{"compound": "LiAg2", "space_group": "#164", "method": "PBE", "remark": "without LO-TO splitting", "highest phonon wavenumber at q = 0 (without LO–TO splitting) [cm-1]": 352}
{"compound": "In4Ga2P3As3", "space_group": "#8", "system": "neutral point defect Ga_In (site 3 of 4), relative to the pure elements, supercell of 36 atoms", "method": "SevenNet-0 (machine-learned potential)", "defect formation energy [eV]": -0.33}
{"compound": "α-Li2O", "method": "GW (G0W0@PBEsol)", "calculated band-gap energy [eV]": 7.37, "measured": "band gap 8.0 eV (single crystal)"}
{"compound": "Ba2SnTiO6", "space_group": "#123", "method": "rigid-ion Morse (force field)", "arithmetic mean of the Voigt and Reuss shear moduli [GPa]": 90.28, "modulus of elasticity (Hill average) [GPa]": 227.6, "elastic stiffness c11 [GPa]": 296.7, "elastic stiffness c12 [GPa]": 68.20, "elastic stiffness c13 [GPa]": 112.5, "elastic stiffness c33 [GPa]": 245.9}
{"compound": "CdZn3SO3", "space_group": "#6", "system": "point defect Ga_Cd, +1.5% biaxial strain in the (001) plane (indexed on the ordered cell), 1 in 4", "method": "PBE", "remark": "doubtful: it includes the strain energy of another functional's geometry", "substitution energy E_sub [eV]": -0.50}
{"compound": "CoMnCTe", "space_group": "#31", "system": "point defect N_C, site fraction 1/8", "method": "PBEsol", "unit-cell parameter a [angstrom]": 2.944, "b-axis lattice constant [angstrom]": 6.765, "lattice constant c [angstrom]": 5.450, "avg. dopant–NN distance (5 neighbors) [angstrom]": 1.925, "relative change in mean atomic volume [%]": -0.226}
{"compound": "Cu2Au7Zn3", "space_group": "P-62m", "method": "PET-OMAD-S (machine-learned potential)", "enthalpy of formation [eV atom⁻¹]": -0.07}
{"compound": "4H-Ag", "system": "neutral point defect V_Ag (site 1 of 2), simulation box of 36 atoms", "method": "SCC-DFTB (tight binding)", "electronic density of states near the Fermi level (within about 0.4 eV) [states/eV per atom]": 0.347}
{"compound": "Cd3SSeTe", "space_group": "#44", "system": "(010) surface, 6.6 Å slab", "method": "HSE06@PBE", "ionization potential (IP) [eV]": 5.86}
{"compound": "ReWMo2P4I4", "space_group": "#6", "method": "r²SCAN+D3(BJ)", "remark": "doubtful: the cell and its end members may not have kept one structure", "energy of mixing ΔE_mix (reference states: WMoP2I2 and ReMoP2I2, both in space group Pmc21) [meV per atom]": -0.285}
{"compound": "InBi", "space_group": "#129", "system": "(001) surface, 14.7 Å slab", "method": "revPBE", "work function Φ [eV]": 4.25}
{"compound": "3R-WS2", "system": "free-standing 2D crystal, 4-layer", "method": "HSE06@PBE", "calculated band-gap energy [eV]": 1.51, "measured": "WS2 (R3m): optical gap 2.02 eV (film, 1 layer, photoluminescence band centre)"}
{"compound": "CaZn2Sb2", "system": "(10-11) film, about 14 Å thick, with Cd for the outermost Zn", "method": "vdW-DF-cx", "ionization potential (IP) [eV]": 3.90}
{"compound": "AlSb", "space_group": "#119", "system": "(100) surface, 10.9 Å slab", "method": "PBE", "calculated band-gap energy [eV]": 0.00, "measured": "bulk AlSb (sphalerite, F-43m): band gap 1.6 eV (298 K)"}
{"compound": "Li2BiNbO6", "space_group": "#148", "method": "PBE", "atomic volume [A^3/atom]": 11.6}
{"compound": "Ag2S", "space_group": "#63", "system": "(100) surface, 9.2 Å slab", "method": "PBE", "ionization potential (IP) [eV]": 5.78}
{"compound": "Ti2NbN3", "space_group": "#139", "system": "(110) surface, 6.4 Å slab", "method": "LDA", "electronic density of states near the Fermi level (within about 0.2 eV) [states/eV per atom]": 0.463}
{"compound": "Ge9Si7", "space_group": "Pm", "method": "GFN1-xTB (tight binding)", "calculated E_LUMO − E_HOMO [eV]": 0.056}
{"compound": "Cu5NiAl2", "space_group": "#224", "method": "PBE", "enthalpy of formation [eV atom⁻¹]": -0.22}
{"compound": "ordered CoGe0.5Si0.5", "space_group": "#4", "system": "neutral point defect Si_Co (next to 6 Co, 3 Ge and 4 Si), relative to the pure elements, supercell of 32 atoms", "method": "PBEsol", "defect formation energy [eV]": 3.23}
{"compound": "HfTaTe4", "space_group": "#10", "method": "r²SCAN+D3(BJ)", "remark": "doubtful", "electronic density of states near the Fermi level (within about 0.2 eV) [states/eV per atom]": 0.489}
{"compound": "IrCoSi4", "space_group": "#166", "method": "PBE", "electronic density of states near the Fermi level (within about 0.2 eV) [states/eV per atom]": 0.359}
{"compound": "alpha-quartz GeO2", "space_group": "P3221", "system": "(0001) surface, 5.6 Å film", "method": "LDA", "ionization potential (IP) [eV]": 8.26}
{"compound": "CaCl2-type CaBr2", "space_group": "#58", "system": "(001) surface, 8.6 Å slab", "method": "PBE+D3(BJ)", "calculated band-gap energy [eV]": 4.43}
{"compound": "Mg2ZnO3", "space_group": "P-3m1", "system": "under +1.2% of biaxial strain in the (0001) plane ({111} on the underlying cubic axes)", "method": "HSE06@PBE", "calculated largest Eg near the Fermi energy [eV]": 5.158, "calculated E_LUMO − E_HOMO [eV]": 5.158}
{"compound": "alpha-LiSiNO", "system": "(100) surface, 10.5 Å slab", "method": "r2SCAN", "calculated band-gap energy [eV]": 4.14}
{"compound": "PdPt7GeSi7", "space_group": "P1", "method": "PBE", "remark": "doubtful: it includes the strain energy of another functional's geometry", "enthalpy of formation [eV atom⁻¹]": -0.60}
{"compound": "HfSnO4", "space_group": "#65", "system": "neutral point defect Hf_Sn, biaxially strained by +1.6% in the (100) plane (tetragonal {110}), cell of 24 atoms, relative to the elemental phases", "method": "LDA", "remark": "doubtful: it includes the strain energy of another functional's geometry", "defect formation energy [eV]": -5.29}
{"compound": "Zn3SSe2", "space_group": "#156", "system": "neutral point defect V_Zn (next to 1 S and 3 Se), simulation box of 24 atoms", "method": "PBEsol", "average outward breathing displacement of the defect's nearest neighbours [angstrom]": -0.122, "largest displacement of a host atom [angstrom]": 0.138}
{"compound": "Al4SiO8", "space_group": "#12", "system": "(001) surface, 22.1 Å slab", "method": "RPBE", "electron affinity (EA) [eV]": 3.65}
{"compound": "CuGaOS", "space_group": "P3m1", "method": "PBEsol", "atomic volume [A^3/atom]": 14.8}
{"compound": "Ga4AlP2As3", "space_group": "#8", "system": "point defect Ge_As (site 2 of 3), site fraction 1/9", "method": "r²SCAN+D3(BJ)", "remark": "doubtful: it includes the strain energy of another functional's geometry", "substitution energy E_sub [eV]": 1.49}